Calculated properties

vdW-DF3-opt2 gives the point defect Al_Ga (site 3 of 3) in a sheet of InGa3Se4 (1 in 12) (remark: doubtful: it includes the strain energy of another functional's geometry) a substitution energy of -0.46 eV.
r²SCAN predicts that the point defect Cu_Co (q = 0) in Ag3CuCo2Sn2 (R-3m) (32-atom cell, from the pure elements) (remark: doubtful) has a formation energy of -0.26 eV.
rSCAN gives Sr6AlInO2 (Fm-3m) a density of states within about 0.4 eV of the Fermi level of 0.654 states/eV per atom.
r²SCAN gives a neutral Si vacancy (site 5 of 5) in Ge2Si9C (Cm) (36-atom cell) a mean outward shift of the defect site's first shell of neighbours of -0.233 Å and a largest shift of a host atom of 0.306 Å.
GGA-PBEsol predicts that a freestanding sheet of TiS2I2 has an ionization energy of 5.77 eV.
vdW-DF-C09 gives the point defect Bi_Y in A-type Y2O3 (1 in 12) a computed widest gap near the Fermi level of 3.558 eV and a computed gap between filled and empty levels of 3.558 eV. As measured, undoped Y2O3 (cubic, Ia-3) has a band gap of 5.6 eV.
PBEsol+U predicts that KUO3 (Pm-3m) has a magnetic moment of 0.20 μB per atom.
HSE predicts that a (110)-oriented surface of HgZnO2 (I-42d) (8.8 Å film) has a computed band gap of 2.63 eV.
GGA-PBEsol gives a slab model of the (110) surface of RhPt4 (about 9 Å thick ({210} on the underlying cubic axes), with Co for the outermost Pt) a magnetic moment of 0.71 μB per atom.
r²SCAN gives a (10-10)-oriented surface of InSbSe2 (R-3m) (12.0 Å film) an electron affinity of 4.23 eV.
HSE gives the point defect V_Sn (q = 0) (site 1 of 5) in Si7Ge2Sn5 (P1) (42-atom cell) a computed gap between filled and empty levels of 0.000 eV.
HSE06+BSE predicts that NaAgAlBS4 (C2) has a reflectance at 589 nm of 18.47 % and a refractive index at 589 nm of 2.507.
r²SCAN gives the point defect Al_V in zircon-type LaVO4 (1 in 8) a computed widest gap near the Fermi level of 2.977 eV and a computed gap between filled and empty levels of 0.000 eV. In the lab, LaVO4 (P21/c) shows an optical gap of 3.4 eV (roughly, from a Tauc plot that assumes an indirect gap, at room temperature, by diffuse reflectance, on a polycrystal).
optB86b-vdW gives a (11-20)-oriented surface of CuAl3 (R-3m) (4.2 Å film) a density of states within about 0.2 eV of the Fermi level of 0.424 states/eV per atom.
GGA-PBEsol predicts that the point defect Al_i (q = 0) in LaMn2Al2C (P4/mmm) (24-atom cell, from the pure elements) has a formation energy of 3.36 eV.
r²SCAN predicts that a (101)-oriented surface of ScTa2Ga4 (I4/mmm) (12.6 Å film) has a work function of 4.56 eV.
r²SCAN gives the point defect V_Ge (q = 0) (3-fold site) in Ca3Pt2Rh2Ge4 (Immm) (33-atom cell, from the pure elements) a formation energy of 1.81 eV.
SevenNet-l3i5 (machine-learned potential) gives Bi2SOTe (I-4m2) a volume of 23.8 Å³ per atom.
GGA-PBEsol gives InAl4As2Sb3 (R3m) a shear modulus (Hill average) of 28.26 GPa, a Young's modulus (Hill average) of 72.54 GPa, an elastic constant C11 of 96.29 GPa, an elastic constant C12 of 37.50 GPa and an elastic constant C13 of 31.16 GPa.
r²SCAN gives the point defect Ag_Cu in Rh3Cu (I4/mmm) (25% Ag) a density of states within about 0.4 eV of the Fermi level of 1.437 states/eV per atom.
rSCAN gives a (110)-oriented surface of Al4CO4 (Cmc21) (9.6 Å film) an electron affinity of 3.93 eV.
HSE predicts that La4Fe2AlGaC2 (I4/mmm) (remark: doubtful) has a bulk modulus of 72 GPa.
r²SCAN predicts that a (101)-oriented surface of Ca2MgCu4 (I4/mcm) (6.0 Å film) has a mean distance to the nearest neighbour of 2.543 Å, a distance between the film's outermost nuclei of 5.263 Å and a shortest distance between two atoms of 2.314 Å.
HSE gives rock-salt YTe (Fm-3m) a bulk modulus of 67 GPa. In the lab, YTe (Fm-3m) shows a bulk modulus of 67 GPa (powder, high-pressure energy-dispersive XRD).
HSE gives the point defect Zn_Si in Co3Si (I4/mcm) (1 in 8) (remark: doubtful: the run may have ended in a false, metastable or unconverged electronic or spin state) a density of states within about 0.4 eV of the Fermi level of 0.240 states/eV per atom, a spin polarisation near the Fermi level of -7.55 %, a net spin moment of the cell of 37.67 μB and a largest spin moment on one atom of 1.788 μB.
HSE predicts that a (11-20)-oriented surface of TlCdSbBr6 (P312) (10.7 Å film) has an ionization energy of 7.18 eV.
MACE-MPA-0 (machine-learned potential) gives the point defect Te_Sb (q = 0) (site 3 of 3) in Sb3AsTe3 (C2/m) (42-atom cell, from the pure elements) (remark: doubtful: it includes the strain energy of another functional's geometry) a formation energy of 0.72 eV.
HSE03 gives a (001)-oriented surface of CaBi2O4 (C2/m) (18.3 Å film) (remark: doubtful: it includes the strain energy of another functional's geometry) a surface energy of 0.19 J/m².
HSEsol gives a neutral Kr interstitial in Na2NiFeF7 (Imma) (44-atom cell) (remark: not the ground state) a computed widest gap near the Fermi level of 3.163 eV, a computed gap between filled and empty levels of 3.163 eV, a net spin moment of the cell of 28 μB and a largest spin moment on one atom of 4.234 μB.
SevenNet-0 (machine-learned potential) gives TlTaF6 (R-3m) a volume of 18.5 Å³ per atom.
r2SCAN+D3(BJ) predicts that a freestanding sheet of W2S3Te (P2/m) (2 layers) has a cleavage energy of 0.48 J/m².
r2SCAN+rVV10 gives MgMn2Cl6 (C2/m) (remark: not the ground state) a formation energy of -1.87 eV per atom.